Ca2MgO3 (Immm) was studied in HSEsol, where its calculated smallest direct gap equals 5.755 eV.

Within r2SCAN, the trigonal K$_{3}$Cl$_{2}$I (11$\bar{2}$0) surface (P$\bar{3}$m1, no. 164) (slab thickness = 11.4 Å) is found to have a calculated smallest direct gap of 4.278 eV.

Within vdW-DF3-opt2, tetragonal AlBN$_{2}$ (P$\bar{4}$m2, no. 115) is found to have a calculated smallest direct gap of 3.155 eV.

the monoclinic CsAuSe$_{2}$S (001) surface (C2/c, no. 15) (slab thickness = 7.0 Å) was studied in r2SCAN+D3(BJ)+SOC, where its calculated smallest direct gap equals 2.031 eV.

The (110) surface of NaGaO2 (I-42d) (7.3 Å film) was studied in SCAN, where its calculated smallest direct gap equals 2.915 eV.

the tetragonal ordered Sc$_{0.5}$Al$_{0.5}$N (110) surface (P4/nmm, no. 129) (slab thickness = 10.8 Å) was studied in HSE06, where its calculated smallest direct gap equals 1.910 eV.

Within HISS, the (001) surface of Ca2PN3 (Cmce) (11.2 Å film) is found to have a calculated smallest direct gap of 3.931 eV.

the monoclinic SrTeO$_{4}$ (010) surface (P2/c, no. 13) (slab thickness = 12.1 Å) was studied in HSE06, where its calculated smallest direct gap equals 3.876 eV.

Within r2SCAN, the trigonal MgPb$_{2}$S$_{2}$Se (11$\bar{2}$0) surface (P3m1, no. 156) (slab thickness = 4.1 Å) is found to have a calculated smallest direct gap of 2.922 eV.

Within WC, the (110) surface of Cs2LuAgF6 (Fm-3m) (6.4 Å film) is found to have a calculated smallest direct gap of 3.407 eV.

Within HSEsol, the (100) surface of BiPO4 (Cmcm) (3.5 Å film) is found to have a calculated smallest direct gap of 4.782 eV.

Within HSEsol, the monoclinic ordered In$_{0.6}$Al$_{0.4}$P (010) surface (Cm, no. 8) (slab thickness = 6.1 Å) is found to have a calculated smallest direct gap of 1.459 eV. As measured, In0.6Al0.4P (alloy, P63mc) has a band gap of 2.23 eV (nanostructure, 300 K, photoluminescence).

Within HSE06+D3(BJ), a sheet of AsP (P2/m) (2 layers) is found to have a calculated smallest direct gap of 1.561 eV. Experimentally, bulk AsP (alloy, Cmce) has a band gap of 0.23 eV (FTIR absorption).

monoclinic Ca$_{2}$WO$_{5}$ (C2, no. 5) was studied in HSE06, where its calculated smallest direct gap equals 5.367 eV.

Within HSE06, the (010) surface of Sr2InNbO6 (P21/c) (5.8 Å film) is found to have a calculated smallest direct gap of 4.232 eV.

the rhombohedral SrLaAsS (11$\bar{2}$0) surface (R3m, no. 160) (slab thickness = 6.5 Å) was studied in GW (G0W0 from PBEsol), where its calculated smallest direct gap equals 1.417 eV.

Within HLE17, rhombohedral GeBi$_{2}$S$_{4}$ (R$\bar{3}$m, no. 166) is found to have a calculated smallest direct gap of 1.375 eV.

Within HSE06, the monoclinic SrTiO$_{3}$ (100) surface (P2$_{1}$/m, no. 11) (slab thickness = 10.8 Å) is found to have a calculated smallest direct gap of 5.049 eV. Measurements on bulk SrTiO3 (cubic perovskite, Pm-3m) find a smallest direct gap of 3.77 eV (single crystal, 300 K, spectroscopic ellipsometry).

Within r2SCAN, the (11-20) surface of Ga5N2As2Sb (R3m) (7.4 Å film) is found to have a calculated smallest direct gap of 1.357 eV.

the rhombohedral InBiSe$_{2}$ (11$\bar{2}$0) surface (R3m, no. 160) (slab thickness = 6.3 Å) was studied in HSEsol, where its calculated smallest direct gap equals 1.206 eV.

Within MS-B86bl, the monoclinic Y$_{2}$Cu$_{2}$O$_{5}$ (010) surface (C2/m, no. 12) (slab thickness = 7.8 Å) (remark: doubtful: the gap is so narrow that the bands may be crossed or inverted) is found to have a calculated smallest direct gap of 0.129 eV.

The (11-20) surface of Ca2BiS (R-3m) (4.0 Å film) was studied in HSE06 (remark: doubtful), where its calculated smallest direct gap equals 0.691 eV.

Within r2SCAN, the (10-10) surface of RbAgF2 (R-3m) (3.5 Å film) is found to have a calculated smallest direct gap of 3.010 eV.

the monoclinic LaInO$_{3}$ (010) surface (P2$_{1}$/m, no. 11) (slab thickness = 4.1 Å) was studied in HISS+SOC, where its calculated smallest direct gap equals 4.913 eV.

Within HSE06+D3, monoclinic Ca$_{2}$PbBr$_{6}$ (C2/m, no. 12) is found to have a calculated smallest direct gap of 4.423 eV.

Within GLLB-SC, a freestanding sheet of monoclinic W$_{2}$MoS$_{6}$ (Cm, no. 8) (1L nanosheet) is found to have a calculated smallest direct gap of 2.289 eV.

Within HSE06, the hexagonal Fr$_{2}$RbSb (0001) surface (P6$_{3}$/mmc, no. 194) (slab thickness = 18.0 Å) is found to have a calculated smallest direct gap of 0.615 eV.

Within HSE06, a freestanding sheet of monoclinic ordered Sn$_{0.5}$Ge$_{0.5}$Se (P2$_{1}$/m, no. 11) (2 ML) is found to have a calculated smallest direct gap of 1.773 eV.

The (110) surface of ZnO2 (Pa-3) (5.2 Å film) was studied in HSE06, where its calculated smallest direct gap equals 2.958 eV.

Within PBEsol, the rhombohedral Rb$_{2}$HfCl$_{6}$ (10$\bar{1}$1) surface (R$\bar{3}$, no. 148) (slab thickness = 11.6 Å) is found to have a calculated smallest direct gap of 4.205 eV.

BaCu2Te2 (Pnma) was studied in r2SCAN+D4, where its calculated smallest direct gap equals 0.788 eV.

Within PBEsol, the monoclinic Sc$_{2}$Ag$_{2}$SnS$_{6}$ (010) surface (C2/m, no. 12) (slab thickness = 16.7 Å) is found to have a calculated smallest direct gap of 0.751 eV.